1. Br1 P1 Sn2 (space group Amm2), 1.5 GPa: DFT-LDA (remark: doubtful) density of states within about 0.2 eV of the Fermi energy 0.132 states/eV per atom
2. L12 PdAu<sub>3</sub>: DFT (PBE) density of states within about 0.2 eV of the Fermi energy 0.363 states/eV per atom, average Fermi velocity 8.665 10⁵ m/s, G<sub>VRH</sub> 22.03 GPa, VRH Young's modulus 62.88 GPa, elastic constant C<sub>11</sub> 154.8 GPa, elastic constant C<sub>12</sub> 137.5 GPa
3. Ga2 Ni1 Ru1 (space group P4/mmm), 6 GPa: DFT (PBE) density of states within about 0.2 eV of the Fermi energy 0.359 states/eV per atom, average Fermi velocity 5.440 10⁵ m/s
4. ordered MnSe<sub>0.5</sub>Te<sub>0.5</sub>, free-standing 2D crystal: optB88-vdW (remark: not the ground state) density of states within about 0.2 eV of the Fermi energy 0.957 states/eV per atom, spin polarization around the Fermi energy -15.51 %, highest spin magnetic moment among all atomic sites 3.374 μB
5. Hg1 Se3 Sn1 (space group P3m1): PBEsol+D3(BJ) density of states within about 0.2 eV of the Fermi energy 0.520 states/eV per atom
6. ordered Si<sub>2.5</sub>Ge<sub>0.5</sub>C<sub>2</sub> (space group P3m1), 12 GPa: r2SCAN meta-GGA density of states within about 0.2 eV of the Fermi energy 0.165 states/eV per atom
7. FeCoPtNi (space group Pmmm): revPBE density of states within about 0.2 eV of the Fermi energy 0.659 states/eV per atom, average Fermi velocity 3.750 10⁵ m/s, spin polarization around the Fermi energy -44.78 %, highest spin magnetic moment among all atomic sites 2.928 μB
8. As1 P1 Zn3 (space group Pmm2), cell parameters taken from Zn<sub>3</sub>PSb: PW91 density of states within about 0.2 eV of the Fermi energy 0.155 states/eV per atom
9. MnNiP (space group P-62m): DFT (PBE) density of states within about 0.2 eV of the Fermi energy 0.640 states/eV per atom, spin polarization around the Fermi energy -56.67 %, highest spin magnetic moment among all atomic sites 2.414 μB
10. Ti2SiGe (space group P2/m), -3.6% uniaxial strain along [100], other dimensions held: DFT (PBE) density of states within about 0.2 eV of the Fermi energy 0.559 states/eV per atom, strain energy E<sub>s</sub> 12.21 meV atom⁻¹, uniaxial stress (tension positive) -7.603 GPa
11. In1 Sb1 Se1 Te1 (space group Ima2), cell parameters taken from InGaTeSe: DFT-LDA density of states within about 0.2 eV of the Fermi energy 0.455 states/eV per atom
12. TiSSe, sheet, +2.4% uniaxial strain in its plane, at right angles to a shortest lattice vector: r2SCAN+rVV10 density of states within about 0.2 eV of the Fermi energy 0.192 states/eV per atom
13. Ga1 Sb3 Se4 Te2 (space group R3m): DFT-LDA (remark: doubtful) density of states within about 0.2 eV of the Fermi energy 0.083 states/eV per atom
14. C2 Sn1 Ti1 (space group R-3m), under biaxial strain of -3.6% in the (0001) plane, other dimensions fixed: revPBE density of states within about 0.2 eV of the Fermi energy 0.223 states/eV per atom, average Fermi velocity 5.269 10⁵ m/s, strain energy E<sub>s</sub> 52.07 meV atom⁻¹, mean in-plane normal stress in the tension-positive convention -20.64 GPa
15. zinc-blende FeO (space group F-43m): DFT (PBE) (remark: not the ground state) density of states within about 0.2 eV of the Fermi energy 0.930 states/eV per atom, average Fermi velocity 1.697 10⁵ m/s, spin polarization around the Fermi energy -97.31 %, highest spin magnetic moment among all atomic sites 3.722 μB; vs experiment: FeO (Fm-3m): ordered moment 4.03 μB (for Fe, for the composition Fe₀.₉₉O, at 8 K, by neutron diffraction, on a powder)
16. rock-salt AgF (space group Fm-3m): PBEsol+D3(BJ) (remark: doubtful) density of states within about 0.2 eV of the Fermi energy 0.238 states/eV per atom